First-principles data

Q: What does GGA-PBEsol give for stannite-type Cu$_2$GeSe$_4$Zn?
A: The shear modulus (Hill average) is 28.58 GPa, the Young's modulus (Hill average) is 75.44 GPa, the elastic constant C11 is 93.40 GPa, the elastic constant C12 is 57.19 GPa, the elastic constant C13 is 58.36 GPa and the elastic constant C33 is 93.08 GPa.

Q: What does GGA-PBEsol give for the tantalum niobium arsenide Ta$_2$Nb$_3$As$_5$ [R$\bar{3}$m]?
A: The density of states within about 0.2 eV of the Fermi level is 0.792 states/eV per atom.

Q: What does r²SCAN+D4 give for In2PAs [P-4m2]?
A: The lowest optical phonon at the zone centre (negative if imaginary) is 63.37 cm⁻¹.

Task: estimate the GGA-PBE result for the rubidium yttrium gold chloride Rb$_2$YAuCl$_6$ [Fm$\bar{3}$m].
Answer: formation energy -1.72 eV/atom

Task: estimate the GGA-PBEsol result for a sheet of TiSeTe.
Answer: density of states within about 0.2 eV of the Fermi level 0.447 states/eV per atom

Task: estimate the GGA-PBEsol result for Te [Pm$\bar{3}$m] (4.5 GPa).
Answer: volume 29.3 Å³/atom
Experimentally, Te (P3121) at ambient pressure has a volume of 33.99 Å³/atom (diffraction).

Q: What does MACE-MPA-0 (machine-learned potential) give for the platinum palladium nickel germanide PtPdNi$_2$Ge$_4$ [Pm]?
A: The shear modulus (Hill average) is 45.56 GPa, the Young's modulus (Hill average) is 121.8 GPa, the Poisson's ratio (Hill average) is 0.336, the longitudinal speed of sound in a polycrystal is 4.381 km/s, the transverse speed of sound in a polycrystal is 2.175 km/s and the elastic Debye temperature is 292.8 K.

Q: What does GGA-PBEsol give for InKP$_2$S$_7$ [C2] (ε$_{biax}$ = +1.5% in the (010) plane)?
A: The electron effective mass is 1.38 m_e.

Task: estimate the PBE+D3(BJ) result for Ga2TeSe [R3m] (-1% biaxial strain in the (0001) plane) (remark: without LO-TO splitting).
Answer: highest zone-center phonon 297 cm-1

Task: estimate the GGA-PBEsol result for the lithium bismuth oxide Li$_7$BiO$_6$ [R3].
Answer: calculated band gap 2.19 eV

Q: What does GGA-PBE give for the indium bismuth telluride InBiTe [P3m1]?
A: The density of states within about 0.4 eV of the Fermi level is 0.514 states/eV per atom.

Task: estimate the HSE06@PBE result for NaLiAl2O4 [Pc] (+2% biaxial strain in the (100) plane).
Answer: calculated smallest direct gap 5.812 eV

Task: estimate the GGA-PBEsol result for L12 CuNi$_3$ (8 GPa) (remark: without LO-TO splitting).
Answer: highest zone-center phonon 318 cm-1

Q: What does LDA give for hexagonal BN (+1.5% [1$\bar{1}$00] uniaxial strain, lateral dimensions fixed)?
A: The electron effective mass is 0.53 m_e.

Task: estimate the GGA-PBE result for intermetallic WPt [P4/mmm] (-1.5% uniaxial deformation along [110]).
Answer: lowest optical phonon at the zone centre (negative if imaginary) 98.93 cm⁻¹

Task: estimate the HSE result for BrMnS$_2$Sb [C2/m] (↑↓↑↓ spin stacking of (001) planes).
Answer: calculated band gap 2.06 eV

Task: estimate the PET-OMat-S (machine-learned potential) result for Cd2SSe [R-3m] (+0.8% biaxial strain in the (0001) plane).
Answer: energy relative to the unstrained cell 0.961 meV/atom and mean in-plane stress, positive in tension 0.856 GPa

Q: What does rVV10 give for GeSe$_4$Ti [P2/m] (remark: without LO-TO splitting)?
A: The highest zone-center phonon is 262 cm-1.

Task: estimate the LDA result for Pb4SSe2Te [Pm] (remark: doubtful: it includes the strain energy of another functional's geometry).
Answer: formation energy -0.45 eV/atom

Task: estimate the GGA-PBE result for a sheet of indium telluride InTe (+0.5% in-plane biaxial strain).
Answer: electron effective mass 0.14 m_e

Q: What does CHGNet 0.3.0 (machine-learned potential) give for CsCl-type RuZr (remark: without LO-TO splitting)?
A: The highest zone-center phonon is 44 cm-1.

Task: estimate the PET-OMat-S (machine-learned potential) result for intermetallic FeRuCo$_2$Ni$_2$ [Pm] (+2% [010] uniaxial strain, lateral dimensions fixed).
Answer: energy relative to the unstrained cell 4.038 meV/atom and uniaxial stress, positive in tension 5.534 GPa

Q: What does SevenNet-0 (machine-learned potential) give for hexagonal MoP (-2.4% uniaxial deformation along [0001]) (remark: without LO-TO splitting)?
A: The highest zone-center phonon is 339 cm-1.
In experiments on unstrained MoP (P-6m2), the highest zone-centre phonon is 409 cm⁻¹ (single crystal, Raman at room temperature).

Task: estimate the r²SCAN result for In3Cu5O4 [Cm].
Answer: formation energy -0.51 eV/atom

Q: What does GGA-PBE give for N$_5$TaTi$_2$VZr [Imm2] (-4.5% [001] uniaxial strain, lateral dimensions fixed)?
A: The magnetic moment is 0.11 μB/atom.

Task: estimate the rev-vdW-DF2 result for H2CoO2 [P-3m1] (-1% biaxial strain in the (0001) plane) (remark: doubtful: the average over energy may be far from the value at the Fermi level itself, and can even change the other way).
Answer: density of states within about 0.2 eV of the Fermi level 0.866 states/eV per atom

Q: What does r²SCAN+rVV10 give for the tantalum vanadium oxide TaVO$_5$ [P2$_1$/m] (4.5 GPa) (remark: doubtful)?
A: The electron effective mass is 4.11 m_e.

Task: estimate the GGA-PBEsol result for the gallium aluminum nitride GaAlN$_2$ [Pmn2$_1$] (ε$_{biax}$ = -1.5% in the (100) plane).
Answer: electron effective mass 0.26 m_e

Task: estimate the r²SCAN result for intermetallic GaNi$_2$Al [Fm$\bar{3}$m].
Answer: density of states within about 0.2 eV of the Fermi level 0.407 states/eV per atom and mean Fermi velocity 7.420 10⁵ m/s

Q: What does LDA give for Hf3Ge2 [P4/mbm]?
A: The density of states within about 0.2 eV of the Fermi level is 0.714 states/eV per atom.

Task: estimate the TPSS result for the potassium platinum hydride K$_2$PtH$_6$ [Fm$\bar{3}$m] (remark: doubtful).
Answer: hole mass (harmonic mean over directions) 2.571 m_e

Q: What does GGA-PBE give for B$_4$N$_3$P [Cm] (+1.2% shear deformation between [010] and [100])?
A: The electron effective mass is 0.45 m_e.